Task: estimate the r²SCAN+U result for CePO4 (No. 63).
Answer: volume 11.5 Å³ per atom
In experiments on CePO4 (P21/c), the volume is 12.48 Å³/atom (diffraction).

Q: What does DFT-r2SCAN give for CuBe4Al (No. 216)?
A: The calculated band gap is 0.00 eV.

Task: estimate the DFT-r2SCAN result for KLi2Sb (No. 166).
Answer: density 2.60 g/cm³, energy above competing phases 7 meV/atom and cohesive energy 2.33 eV/atom

Task: estimate the DFT-r2SCAN result for BePdF6 (No. 2).
Answer: energy of formation -2.13 eV per atom

Q: What does r²SCAN+rVV10 give for LiVF3 (No. 148)?
A: The energy of formation is -3.09 eV per atom.

Q: What does PBEsol+DMFT at 600 K, paramagnetic give for tetragonal spinel MnV2O4 (No. 88) (double counting: following, kelvin: 600)?
A: The paramagnet's gap by DMFT is 0.8 eV, the paramagnet's largest lasting local moment along one axis by DMFT is 4.8 μB and the largest instantaneous local moment along one axis by DMFT is 4.84 μB.

Task: estimate the DFT-r2SCAN result for LiAlSeBr2 (No. 9).
Answer: energy of formation -1.36 eV per atom

Task: estimate the DFT-PBE result for GaSe (No. 58).
Answer: density 4.50 g/cm³, energy above competing phases 90 meV/atom and cohesive energy 3.13 eV/atom
Experiment gives GaSe (hexagonal) a density of 5.03 g/cm³ (300 K).

Q: What does DFT-r2SCAN give for Nb5AuBeAl (No. 69)?
A: The density is 8.71 g/cm³, the cohesive energy is 5.56 eV/atom and the states at Fermi level is 0.83 per eV per atom.

Q: What does a study of an altermagnet's splitting in HSE06 (with r²SCAN+U's k-mesh correction) give for CrOF (No. 31)?
A: The mean altermagnetic splitting in HSE06 is 0.032 eV.

Q: What does DFT-r2SCAN give for CdInAsS (No. 156)?
A: The net moment is 0.00 μB per atom.

Q: What does DFT-PBE give for LaRh2In (No. 225)?
A: The volume is 20.0 Å³ per atom.

Task: estimate the a learned potential, harmonic, on a structure that the potential relaxed and DFT didn't result for MgH(BH4) (No. 19).
Answer: lowest optical phonon at Γ (negative if imaginary) by a learned potential 37 cm⁻¹, highest phonon at Γ without the LO shift by a learned potential 2456 cm⁻¹, lowest phonon among the waves that double the cell (negative if imaginary) by a learned potential 17 cm⁻¹, most imaginary phonon (negative, or 0 if there is none) by a learned potential 0 cm⁻¹, top of the phonon spectrum by a learned potential 2458 cm⁻¹ and mean phonon frequency by a learned potential 1031 cm⁻¹

Task: estimate the r²SCAN+rVV10 result for GdCBr (No. 12).
Answer: energy of formation -1.27 eV per atom

Q: What does DFT-PBE give for Cs2MnSnS4 (No. 82)?
A: The volume is 32.2 Å³ per atom.

Q: What does r²SCAN+rVV10 give for Ba2NiSb2 (No. 72)?
A: The energy of formation is -0.87 eV per atom.